Computed values

CaPtGa (space group Pnma, #62) by r²SCAN => calculated band gap 0.0 eV
Al2NP (space group P-4m2, #115) by LDA (remark: without LO-TO splitting) => top optical phonon 546 cm⁻¹
Ti4Ni3P8 (space group P-4m2), -1.6% biaxial strain in the (001) plane by PBE => calculated band gap 0.0 eV
V6PtPd (space group Pm-3, #200), -0.75% equibiaxial strain in (001) by MACE-MPA-0 (machine-learned potential) => energy relative to the unstrained cell 1.533 meV/atom, mean in-plane stress, positive in tension -2.433 GPa
HfSnSSe3, 2D form, lattice parameters set to HfTiSSe3 values by LDA => density of states within about 0.2 eV of the Fermi level 0.204 states/eV per atom
TlI-type tin monosulfide by SevenNet-0 (machine-learned potential) (remark: doubtful: it includes the strain energy of another functional's geometry) => energy of formation -0.4 eV per atom [measured: SnS (Pnma): formation enthalpy = -100 kJ/mol (298 K)]
BaTiO2S (space group P4/mmm) by B3LYP => calculated band gap 1.8 eV
1T-hafnium disulfide (space group P-3m1, #164), -3% equibiaxial strain in (0001) by PBE+D3(BJ) => static permittivity 33 [measured: unstrained HfS2 (CdI2 type, P-3m1): static permittivity = 20.5 (in the basal plane, 298 K, infrared reflectance)]
HfPtS2Se2 (space group P-3m1) by rev-vdW-DF2 => volume 22 Å³ per atom
Al2B2N3As (space group P-6m2, #187) by rVV10 => energy of formation 1.2 eV per atom
CsCl-type YZn by PBE => density of states within about 0.2 eV of the Fermi level 1.153 states/eV per atom, shear modulus (Hill average) 30.85 GPa, Young's modulus (Hill average) 78.42 GPa, elastic constant C11 79.83 GPa, elastic constant C12 45.67 GPa, elastic constant C44 45.81 GPa [measured: C11 = 99.7 GPa (single crystal, single-crystal measurement), C12 = 46.5 GPa (single crystal, single-crystal measurement), C44 = 47.3 GPa (single crystal, single-crystal measurement)]
Ga2NP (space group P3m1) by AM05 => calculated band gap 0.0 eV
gallium selenide, 2D form, lattice parameters set to GaTe values by GLLB-SC => hole mass (harmonic mean over directions) 3.125 m_e
B2 NiMn (space group Pm-3m), +1.5% shear strain between [001] and [110] by WC => density of states within about 0.2 eV of the Fermi level 0.751 states/eV per atom, spin polarisation near the Fermi level -64.97 %, largest spin moment on one atom 3.431 μB, energy relative to the unstrained cell 1.008 meV/atom, shear stress 1.749 GPa
MgZnO2 (space group P3m1), -3% biaxial strain in the (10-10) plane by r2SCAN+D4 => mean electronic relative permittivity 3.691, long-wavelength refractive index (mean over directions) 1.921
Bi4AsO4I (space group C2/m, #12), +1.5% [100] uniaxial strain by PBEsol+D3(BJ) => energy relative to the unstrained cell 1.287 meV/atom, uniaxial stress, positive in tension 1.425 GPa
Ga3PAs2 (space group Cm, #8), +2% strain along the [010] axis, no transverse cell relaxation by PBEsol => calculated smallest direct gap 0.321 eV
Y2ScGaN4 (space group P2/m, #10) by PBE => mean electron mass 0.22 electron masses
1T-TaTe2 (space group P-3m1) by PBE+D3(BJ) => density 9.441 g/cm³, mean distance to the nearest neighbour 2.788 Å, lattice constant a 3.643 Å, lattice constant c 6.674 Å, shortest distance from Ta to another atom 2.788 Å [measured: TaTe2 (P-3m1): a = 3.7 Å (film, 1 layer, RHEED at room temperature); TaTe2 (monoclinic, C2/m): density = 9.4 g/cm³ (298 K)]
hexagonal-diamond germanium, pressure: 1.5 GPa by AM05 => volume 23 Å³ per atom [measured: Ge (Fd-3m) at ambient pressure: volume = 22.64 Å³/atom (298 K, diffraction)]
MgCNi3 (space group Pm-3m, #221) by PBE => calculated band gap 0.0 eV [measured: band gap = 0 eV (a metal, no gap)]
Zn2Cd2SeTe3 (space group R3m, #160) by PET-MAD-S 1.6 (machine-learned potential) => energy of formation -0.6 eV per atom
germanium telluride (space group P63/mmc, #194) by MACE-MPA-0 (machine-learned potential) (remark: doubtful: it includes the strain energy of another functional's geometry) => energy relative to the rocksalt structure 29.92 meV/atom
Cr2Co3O8 (space group Cmce, #64) by r²SCAN => calculated gap between filled and empty bands at the mesh's k-points, which can be wider than the band gap (0 if under 0.1 eV) 0.00 eV
BaSrHfZrO6 (space group P2/m, #10) by SCAN => volume 14 Å³ per atom
CsRbTeI6 (space group F-43m) by SCAN => mean electron mass 0.25 electron masses
gallium phosphide (space group R-3m, #166), -0.75% equibiaxial strain in (0001) by GFN1-xTB (tight binding) => energy relative to the unstrained cell 0.945 meV/atom, mean in-plane stress, positive in tension -0.870 GPa
Fe2Co4InAl (space group R-3m, #166), +3.6% equibiaxial strain in (0001), other strain components zero by PBE (remark: doubtful) => density of states within about 0.2 eV of the Fermi level 0.393 states/eV per atom, spin polarisation near the Fermi level 11.98 %
In2AlAsP2 (space group P3m1), at 2 GPa by PBEsol => lattice constant a 4.065 Å, lattice constant c 10.00 Å, density 4.564 g/cm³, mean distance to the nearest neighbour 2.467 Å, mean distance from the P site to its 4 nearest neighbours 2.484 Å
Ge6SSe2Te3 (space group C2/m, #12) by PET-OMat-S (machine-learned potential) (remark: without LO-TO splitting) => top optical phonon 171 cm⁻¹
Be2SnSiN4 (space group Ama2) by vdW-DF (remark: doubtful: it includes the strain energy of another functional's geometry) => energy relative to the I-4 order 71.22 meV/atom
Hg2SeTe (space group P3m1) by PBE (remark: doubtful) => energy of formation -0.2 eV per atom